Calculated properties

compound	space group	system	functional	Néel temperature by linear response [K]	measured
Mn<sub>3</sub>SeS<sub>2</sub>	I4/mmm	transition: Néel	r²SCAN linear response, Monte Carlo	151	-
alabandite (manganous sulfide)	-	transition: Néel	r²SCAN linear response, Monte Carlo	182	Néel temperature = 150 K (by neutron diffraction)
MnNiAs<sub>2</sub>	P-3m1	transition: Néel	PBE linear response, Monte Carlo	509	-